DFT results

As measured, RbCl (NaCl type, Fm-3m) has a band gap of 8.2 eV. We ran hybrid DFT (HSE06) on RbCl [P63/mmc] and found that its calculated E_g^dir is 5.87 eV. When CaDyN2NbO4Ti [No. 7] is calculated with hybrid DFT (HSE06) (remark: 4f levels left out), the calculated E_g^dir is 2.64 eV. When GeLu2O5 [No. 15] is calculated with hybrid DFT (HSE06), the calculated E_g^dir is 5.55 eV. In experiments on SiO2 (P42/mnm), the optical gap is 8.75 eV (single crystal, 290 K, optical absorption threshold). We ran DFT-PBEsol on coesite (SiO2) [C2/c] and found that its calculated E_g^dir is 5.78 eV. We ran hybrid DFT (HSE06) on CoO3Sc [No. 161] and found that its calculated E_g^dir is 3.50 eV. We ran PBE0 on AcNbO6Zr [No. 10] and found that its calculated E_g^dir is 5.98 eV, its calculated band gap with SOC is 5.83 eV, its calculated density is 6.25 g/cc and its decomposition energy (negative if stable) is 42 meV/atom. We ran hybrid DFT (HSE06) on O6Si2Ti [No. 15] and found that its calculated E_g^dir is 5.35 eV, its calculated density is 3.17 g/cc and its decomposition energy (negative if stable) is 39 meV/atom. When HgSe (F-43m) is measured, the band gap is 0.0 eV (zero-gap material) and the density is 8.26 g/cm³ (298 K). When cinnabar-type HgSe [No. 152] is calculated with HSEsol, the calculated E_g^dir is 1.43 eV, the calculated band gap with SOC is 1.31 eV, the calculated density is 9.00 g/cc and the decomposition energy (negative if stable) is 36 meV/atom. We ran hybrid DFT (HSE06) on NSbSeSr4 [No. 107] and found that its calculated E_g^dir is 1.70 eV and its calculated density is 4.49 g/cc. We ran hybrid DFT (HSE06) on CdMgSb4 [No. 20] and found that its calculated E_g^dir is 0.55 eV. We ran hybrid DFT (HSE06) on InKSb4 [No. 43] and found that its calculated E_g^dir is 0.89 eV. We ran hybrid DFT (HSE06) on Al3Be2Mn2Rh5Se16 [No. 10] and found that its calculated E_g^dir is 1.44 eV.